First-principles data

[r2SCAN+rVV10] La3TiO (Pm-3m): highest magnetic moment on any atom = 1.92 μB, J_s = 0.00 T, absolute DOS spin polarization at E_F = 0.00 %, FM stabilisation energy against the most favourable competing order = -127 meV per magnetic atom
[r2SCAN meta-GGA] Cu16Ga15CrSe24S8 (P1) (remark: the magnetic order is undecided): highest magnetic moment on any atom = 2.95 μB, J_s = 0.03 T, FM stabilisation energy against the most favourable competing order = -1 meV per magnetic atom
[r2SCAN meta-GGA] Gd3AsS2 (P-3m1): highest magnetic moment on any atom = 7.04 μB, J_s = 0.00 T, absolute DOS spin polarization at E_F = 0.00 %, FM stabilisation energy against the most favourable competing order = -34 meV per magnetic atom
[PBE0] GdGaO3 (Pnma): highest magnetic moment on any atom = 6.87 μB, J_s = 0.00 T, FM stabilisation energy against the most favourable competing order = -1 meV per magnetic atom
[r2SCAN meta-GGA] CaLaN4 (P4/mmm): highest magnetic moment on any atom = 0.19 μB, J_s = 0.00 T, absolute DOS spin polarization at E_F = 0.00 %, FM stabilisation energy against the most favourable competing order = -8 meV per magnetic atom
[r2SCAN meta-GGA] SrCo4O8 (R-3m) (remark: the magnetic order is undecided): highest magnetic moment on any atom = 0.42 μB, J_s = 0.15 T, FM stabilisation energy against the most favourable competing order = 0.0 meV per magnetic atom
[r2SCANh] Rb3NaRu2O8 (P-3m1): highest magnetic moment on any atom = 0.80 μB, J_s = 0.00 T, FM stabilisation energy against the most favourable competing order = -3 meV per magnetic atom
[r2SCAN meta-GGA] TiNb2C (C2/m): highest magnetic moment on any atom = 0.65 μB, J_s = 0.00 T, absolute DOS spin polarization at E_F = 0.00 %, FM stabilisation energy against the most favourable competing order = -12 meV per magnetic atom
[r2SCANh] Ag7Cd4NiGe4S16 (P1): highest magnetic moment on any atom = 0.94 μB, J_s = 0.02 T
[r2SCAN+rVV10] Ga3Ir(NO2)4(NO3)16 (P1) (remark: the magnetic order is undecided): highest magnetic moment on any atom = 1.00 μB, J_s = 0.02 T, FM stabilisation energy against the most favourable competing order = 0.0 meV per magnetic atom
[r2SCAN meta-GGA] Mg2Sc3TiS8 (R-3m) (remark: the magnetic order is undecided): highest magnetic moment on any atom = 0.78 μB, J_s = 0.04 T, FM stabilisation energy against the most favourable competing order = 0.0 meV per magnetic atom
[r2SCAN+U] MgCoP4O12 (C2/c): highest magnetic moment on any atom = 2.63 μB, J_s = 0.00 T, FM stabilisation energy against the most favourable competing order = -2 meV per magnetic atom
[r2SCAN+rVV10] Tl3Ca4O9 (C2/m): highest magnetic moment on any atom = 0.15 μB, J_s = 0.05 T, absolute DOS spin polarization at E_F = 91 %, FM stabilisation energy against the most favourable competing order = 7 meV per magnetic atom
[r2SCAN+rVV10] In36OsTe17Se18 (Cm): highest magnetic moment on any atom = 1.25 μB, J_s = 0.00 T, FM stabilisation energy against the most favourable competing order = -4 meV per magnetic atom
[r2SCAN meta-GGA] Mn2ScO5 (Cmcm): highest magnetic moment on any atom = 2.89 μB, J_s = 0.00 T, absolute DOS spin polarization at E_F = 0.00 %, FM stabilisation energy against the most favourable competing order = -41 meV per magnetic atom
[r2SCAN+U] Ag3V4O12 (P2/c) (remark: the magnetic order is undecided): highest magnetic moment on any atom = 0.45 μB, J_s = 0.04 T, FM stabilisation energy against the most favourable competing order = -1 meV per magnetic atom
[r2SCAN+U] Mn5Fe4O12 (P-1): highest magnetic moment on any atom = 3.98 μB, J_s = 0.15 T, FM stabilisation energy against the most favourable competing order = -130 meV per magnetic atom
[r2SCAN meta-GGA] PtIrO4 (Cmmm) (remark: the magnetic order is undecided): highest magnetic moment on any atom = 0.38 μB, J_s = 0.00 T, absolute DOS spin polarization at E_F = 0.00 %, FM stabilisation energy against the most favourable competing order = -3 meV per magnetic atom
[r2SCANh] CrVMoO7 (P-1): highest magnetic moment on any atom = 2.35 μB, J_s = 0.00 T, FM stabilisation energy against the most favourable competing order = -6 meV per magnetic atom
[r2SCAN+U] KV3O7 (Pmmn): highest magnetic moment on any atom = 0.66 μB, J_s = 0.00 T, FM stabilisation energy against the most favourable competing order = -9 meV per magnetic atom
[r2SCANh] Zn26InS27 (F-43m) (remark: the magnetic order is undecided): highest magnetic moment on any atom = 0.12 μB, J_s = 0.01 T
[r2SCAN meta-GGA] D019 Fe3Sn: highest magnetic moment on any atom = 2.78 μB, J_s = 1.64 T, absolute DOS spin polarization at E_F = 32 %, FM stabilisation energy against the most favourable competing order = 49 meV per magnetic atom [measured: ordered moment = 2.27 μB (D0_19, for Fe, 77 K), saturation magnetisation = 1.48 T (300 K)]
[r2SCAN meta-GGA] MnCo4Sn6 (Cm) (remark: the magnetic order is undecided): highest magnetic moment on any atom = 4.27 μB, J_s = 0.00 T, absolute DOS spin polarization at E_F = 0.00 %, FM stabilisation energy against the most favourable competing order = -2 meV per magnetic atom
[r2SCAN meta-GGA] Sc3NiSi3 (Pnma) (remark: the magnetic order is undecided): highest magnetic moment on any atom = 0.07 μB, J_s = 0.03 T, absolute DOS spin polarization at E_F = 1 %, FM stabilisation energy against the most favourable competing order = 1 meV per magnetic atom
[r2SCAN meta-GGA] Tl3GdI6 (P21/c) (remark: the magnetic order is undecided): highest magnetic moment on any atom = 7.01 μB, J_s = 0.19 T, FM stabilisation energy against the most favourable competing order = 0.0 meV per magnetic atom
[r2SCAN+U] Cu32Cd15FeO64 (I-4) (remark: the magnetic order is undecided): highest magnetic moment on any atom = 4.09 μB, J_s = 0.04 T, absolute DOS spin polarization at E_F = 25 %
[r2SCAN meta-GGA] Sr3Cu2Fe2O5Se2 (I4/mmm): highest magnetic moment on any atom = 3.59 μB, J_s = 0.00 T, FM stabilisation energy against the most favourable competing order = -367 meV per magnetic atom [measured: ordered moment = 3.6 μB (for Fe, 2 K, neutron powder diffraction)]
[r2SCAN meta-GGA] Sr2Ni (C2/m) (remark: the magnetic order is undecided): highest magnetic moment on any atom = 0.36 μB, J_s = 0.03 T, absolute DOS spin polarization at E_F = 0.00 %, FM stabilisation energy against the most favourable competing order = 1 meV per magnetic atom
[r2SCAN meta-GGA] Rb8Li8Mg7TiO16 (P1): highest magnetic moment on any atom = 0.74 μB, J_s = 0.00 T, FM stabilisation energy against the most favourable competing order = -6 meV per magnetic atom
[r2SCAN meta-GGA] Th5Al6 (Cmmm) (remark: the magnetic order is undecided): highest magnetic moment on any atom = 0.18 μB, J_s = 0.00 T, absolute DOS spin polarization at E_F = 0.00 %, FM stabilisation energy against the most favourable competing order = -2 meV per magnetic atom
[r2SCAN+rVV10] ZrVW (Imma) (remark: the magnetic order is undecided): highest magnetic moment on any atom = 0.31 μB, J_s = 0.00 T, absolute DOS spin polarization at E_F = 0.00 %, FM stabilisation energy against the most favourable competing order = -1 meV per magnetic atom
[r2SCAN+rVV10] La3N2 (C2/m) (remark: the magnetic order is undecided): highest magnetic moment on any atom = 0.08 μB, J_s = 0.14 T, absolute DOS spin polarization at E_F = 4 %